First-principles data

AlB2-type manganese diboride by DFT-PBEsol (remark: not the ground state) → DOS within ~0.4 eV of E_F 0.362 states/eV per atom, spin polarization near the Fermi level -2.97 %, largest atomic spin magnetic moment 1.707 Bohr magnetons [measured: ordered moment = 2.6 μB (powder, for Mn, neutron diffraction)]
tetragonal Fe₂NiGa (space group P4/mmm, #123) by optB86b-vdW → DOS within ~0.4 eV of E_F 0.821 states/eV per atom, spin polarization near the Fermi level -39.52 %, largest atomic spin magnetic moment 2.284 Bohr magnetons
rhombohedral SrNiAl₂ (space group R3m, #160) by DFT-PBEsol → DOS within ~0.4 eV of E_F 0.584 states/eV per atom
tetragonal Hf₅Si₄ (space group P4₁2₁2, #92), silicon-site tin (SnSi) (site 1 of 2), sublattice concentration 1/16 by DFT-PBEsol → DOS within ~0.4 eV of E_F 0.506 states/eV per atom
tetragonal La₆SnGe (space group P4/mmm, #123), neutral lanthanum-site vacancy (VLa) (next to 8 La and 4 Sn), 32 atoms/cell by mBEEF → DOS within ~0.4 eV of E_F 1.151 states/eV per atom
MgGa (space group Cmcm), Pb substituting for Mg, 1 in 12 by SCAN → DOS within ~0.4 eV of E_F 0.302 states/eV per atom
Ag6Cu (space group Immm) by BEEF-vdW → DOS within ~0.4 eV of E_F 0.261 states/eV per atom
monoclinic W₂V₂S₇Se (space group Cm, #8), neutral tungsten-site vacancy (v(W)) (next to 5 S and 1 Se), 24 atoms/cell by BEEF-vdW → DOS within ~0.4 eV of E_F 0.390 states/eV per atom, spin polarization near the Fermi level -24.79 %, total magnetic moment per cell 3.433 Bohr magnetons, largest atomic spin magnetic moment 0.818 Bohr magnetons
tetragonal Ag₄Cu₃ (space group I4mm, #107), neutral oxygen interstitial (Oᵢ), 35 atoms/cell by SOGGA → DOS within ~0.4 eV of E_F 0.267 states/eV per atom
tetragonal SrLa₂Sn₂ (space group P4/mbm, #127) by DFT-PBEsol → DOS within ~0.4 eV of E_F 0.814 states/eV per atom
tetragonal K₂NaCdF₆ (space group I4/m, #87) by r2SCAN+SOC (remark: doubtful: the average over energy may be far from the value at the Fermi level itself, and can even change the other way) → DOS within ~0.4 eV of E_F 0.537 states/eV per atom
Mo2GaC (space group R3m), N substituting for C, 1 in 7 by DFT-r2SCAN → DOS within ~0.4 eV of E_F 0.568 states/eV per atom
B2 IrAl (space group Pm-3m) by r2SCAN-L (remark: doubtful) → DOS within ~0.4 eV of E_F 0.375 states/eV per atom
monoclinic La₈AsP₃Se₄ (space group C2, #5) by optPBE-vdW → DOS within ~0.4 eV of E_F 0.448 states/eV per atom
rhombohedral molybdenum diboride, molybdenum-site palladium (PdMo), 25% Pd-doped by DFT-PBEsol → DOS within ~0.4 eV of E_F 0.201 states/eV per atom
monoclinic Au₃Cu₈ (space group C2/m, #12) by DFT-PBEsol → DOS within ~0.4 eV of E_F 0.299 states/eV per atom